Simulation summary

Within GGA-PBE, a neutral Si monovacancy in sinoite (disilicon dinitride oxide) (30-site supercell) is found to have a total magnetization of the cell of 4 μB and a largest local magnetic moment (spin contribution) of 0.885 μB.
A two-dimensional crystal of tetragonal FeMnSe2 (P-4m2) (N = 4 layers) was studied in GGA-PBE, where its mean density of states in a window of roughly ±0.2 eV centred on EF equals 0.745 states/eV per atom, its spin polarisation near the Fermi level equals 14.09 % and its largest local magnetic moment (spin contribution) equals 2.075 μB.
Within LDA, a two-dimensional crystal of monoclinic MoSe4Ta (C2/m) (1L) (remark: doubtful: it includes the strain energy of another functional's geometry) is found to have a formation energy from the elements of -0.66 eV per atom.
A neutral O monovacancy (site 1 of 4) in tetragonal BaO9Sr2Ti3 (P4/mmm) (30-atom simulation cell, with respect to the elemental phases) was studied in MACE-MPA-0 (machine-learned potential), where its defect formation energy equals 5.04 eV.
Hg substituting for Ag in tetragonal AgInSe2 (silver indium selenide) (P4/nmm) (1 out of 8) was studied in WC, where its mean density of states in a window of roughly ±0.4 eV centred on EF equals 0.292 states/eV per atom.
trigonal CSi20Sn3 (P3m1) was studied in GGA-PBE, where its atomic volume equals 20.9 A^3/atom.
A neutral P monovacancy in trigonal ordered GaP0.5Sb0.5 (P3m1) (36-site supercell) was studied in GGA-PBEsol, where its mean density of states in a window of roughly ±0.4 eV centred on EF equals 0.160 states/eV per atom.
Within HSE06@PBE, Ag2ZnSiSe4 (I-4) is found to have a theoretical lowest direct bandgap of 1.719 eV.
Within r²SCAN, a neutral H monovacancy in manganite (HMnO2) (32-site supercell) is found to have a total magnetization of the cell of 1 μB and a largest local magnetic moment (spin contribution) of 3.237 μB.
Within GGA-PBE, Sn substituting for As in trigonal As2CaO6 (P-31m) (1 out of 6) is found to have a total magnetization of the cell of 0.999 μB and a largest local magnetic moment (spin contribution) of 0.070 μB.
tetragonal IrRu (110) (P4/mmm) (7.6 Å thick film) was studied in GGA-PBE (remark: doubtful: it includes the strain energy of another functional's geometry), where its specific surface energy equals 3.11 J/m².
In the lab, Bi (phase not stated) shows a density of 9.8 g/cm³ (solid phase). Within r²SCAN, simple cubic bismuth is found to have a unit-cell parameter a of 3.252 Å, a mass per unit volume of 10.09 g/cm^3, a mean distance to the closest neighbouring atom of 3.252 Å and an average distance from Bi to its 6 nearest neighbors of 3.252 Å.
SnCSi6 (Pm) was studied in GGA-PBE, where its mean density of states in a window of roughly ±0.4 eV centred on EF equals 0.160 states/eV per atom and its energy of mixing ΔE_mix (reference states: SnSi3 and CSi3, both in space group P3m1) equals 23.45 meV atom⁻¹.
Within GGA-PBEsol, tetragonal FeGeRuZn (I4/mmm) is found to have a magnetic moment per atom of 0.37 μB/atom.
Within r²SCAN, the neutral H interstitial in orthorhombic chromium monoboride (24-site supercell) is found to have a mean density of states in a window of roughly ±0.4 eV centred on EF of 0.604 states/eV per atom.
Within LDA, Sb substituting for Te in orthorhombic GeSeSnTe (Pmn2_1) (12.5% Sb doping) is found to have a theoretical electronic gap between occupied and empty levels of 0.000 eV.
A two-dimensional crystal of β-vanadium pentoxide (1L) was studied in PBE+D3(BJ), where its VBM depth below vacuum equals 8.79 eV.
Within GGA-PBEsol, L12 Fe3Ga (Pm-3m) (remark: doubtful) is found to have a mean density of states in a window of roughly ±0.4 eV centred on EF of 0.651 states/eV per atom.
Zr3Mn2Ga6 (Pmmn) was studied in r²SCAN, where its mean density of states in a window of roughly ±0.4 eV centred on EF equals 0.475 states/eV per atom, its spin polarisation near the Fermi level equals -15.82 % and its largest local magnetic moment (spin contribution) equals 2.818 μB.
As measured, NiAl (CsCl structure (B2), Pm-3m) has a work function of 4.81 eV ((110) face, photoemission low-energy cutoff). A (10-10) slab of rhombohedral NiAl (nickel monoaluminide) (R-3m) (3.9 Å thick film) was studied in GGA-PBE, where its electron work function equals 4.45 eV.
Within GGA-PBEsol, monoclinic GeN2OSi (Cm) is found to have a theoretical lowest direct bandgap of 3.913 eV.
The (11-20) surface of Li2Zn (R3m) (10.0 Å film) was studied in GGA-PBEsol, where its electron work function equals 2.84 eV.
Within PET-OMat-S (machine-learned potential), a neutral In monovacancy in orthorhombic AsGaInP (C222) (-2.4% biaxial epitaxial strain on (110) (ordered-phase indexing), 32-atom simulation cell, elemental phases as reference) is found to have a defect formation energy of 2.91 eV.
LiNbO3-type lithium tantalate (11-20) (7.8 Å thick film) was studied in MACE-MPA-0 (machine-learned potential), where its specific surface energy equals 1.22 J/m².
Within GGA-PBE, the (11-20) surface of TaNbC2 (R-3m) (6.3 Å film) is found to have a mean density of states in a window of roughly ±0.2 eV centred on EF of 0.415 states/eV per atom.
tetragonal HfS4Si4Zr3 (I4mm) was studied in r²SCAN, where its unit-cell parameter a equals 5.017 Å and its unit-cell edge length c equals 16.17 Å.
Cd substituting for In in chalcopyrite CuInSe2 (I-42d) (1 in 8) was studied in GGA-PBE (remark: doubtful: it includes the strain energy of another functional's geometry), where its substitution energy equals 0.22 eV.
Within GGA-PBE, the neutral O self-interstitial in ilmenite cadmium metastannate (40-atom simulation cell, with respect to the elemental phases) (remark: doubtful: it includes the strain energy of another functional's geometry) is found to have a defect formation energy of 2.32 eV.
In experiments on BN (cubic, F-43m), the electron affinity is -0.3 eV. The (110) surface of BN (F-43m) (5.1 Å film) was studied in LAK, where its electron affinity (EA) equals 3.35 eV.
Ga substituting for Pt (next to 6 Cu and 6 Pt) in trigonal Cu3IrPt2 (P3m1) (12.5% Ga doping) was studied in r²SCAN (remark: doubtful), where its total magnetization of the cell equals 3.114 μB.
Within GGA-PBE, K substituting for Cs in tetragonal Br5CsPb2 (1 out of 4) is found to have a unit-cell parameter a of 8.583 Å, a unit-cell edge length c of 15.83 Å, an average bond length at the dopant site (10 nearest neighbors) of 3.756 Å and a relative change in mean atomic volume of -1.886 %.
trigonal ordered InP0.5As0.5 (11-20) (P3m1) (6.3 Å thick film) was studied in GGA-PBEsol, where its electron affinity (EA) equals 4.28 eV.